Computed values

At the r2SCAN+DMFT at 600 K with a fixed double counting, paramagnetic level, CrMoB4 (No. 156) (double counting: fixed, bands: r2scan, kelvin: 600) shows a calculated paramagnetic-phase band gap from dynamical mean-field theory of 0.0 eV, a mass enhancement m*/m from DFT+DMFT of 1.40, a γ_DMFT per f.u. of 9.4 mJ/(mol K²), a largest dynamically screened local magnetic moment along a single axis in the paramagnetic phase (DMFT) of 0.73 μB and a largest equal-time local moment ⟨m_z²⟩^(1/2) from dynamical mean-field theory (DMFT) of 2.06 μB.
According to r2SCAN meta-GGA, AlN (Pm-3n) has a volume of 12.6 A^3/atom. Experiment gives AlN (P63mc) a volume of 10.43 Å³/atom (diffraction).
According to r2SCAN meta-GGA, RuNaO2F2 (No. 114) has a volume of 12.1 A^3/atom.
According to r2SCAN meta-GGA, FeWSi (No. 40) has a density of 12.11 g/cc, an energy above the convex hull of competing phases of -61 meV atom⁻¹, an E_coh of 6.03 eV atom⁻¹ and a density of states at the Fermi level of 0.48 per eV per atom.
At the HSE06 hybrid DFT level, post-aragonite calcium carbonate (No. 59) shows a calculated minimum direct band gap of 6.46 eV.
At the r2SCAN meta-GGA level, Li6O2(O2) (P2/m) shows a density of 2.15 g/cc, an energy above the convex hull of competing phases of 19 meV atom⁻¹ and an E_coh of 3.86 eV atom⁻¹.
At the r2SCAN meta-GGA level, InFeCa (No. 99) (remark: the magnetic order is undecided) shows a net spin moment of 0.95 Bohr magnetons per atom.
According to r2SCAN+rVV10, InPdMgSb3 (No. 156) has a density of 6.31 g/cc, an energy above the convex hull of competing phases of 70 meV atom⁻¹, an E_coh of 3.21 eV atom⁻¹ and a density of states at the Fermi level of 0.31 per eV per atom.
According to HSE06 hybrid DFT, MnBa2Si2O7Cl (No. 100) has a Young's modulus calculated with HSE06 of 138 GPa, a modulus of rigidity of 54.4 GPa, a HSE06 bulk modulus of 98 GPa and a polycrystalline Poisson's ratio of 0.266.
At the r2SCAN meta-GGA level, Mn2KH6 (No. 225) shows a bulk modulus K of 52 GPa.
At the AMSET (on r2SCAN's bands) level, SnIn2MgP4 (No. 121) (light: sun, lifetime: 1, gap: HSE06, bands: semilocal) shows an electron mobility in the cell of 1248.5 cm2/V·s and a hole mobility μ_p in the solar cell of 89.6 cm2/V·s.
At the r2SCAN+U level, NiPd2O5 (P-1) shows a density of 7.04 g/cc and an energy above the convex hull of competing phases of 37 meV atom⁻¹.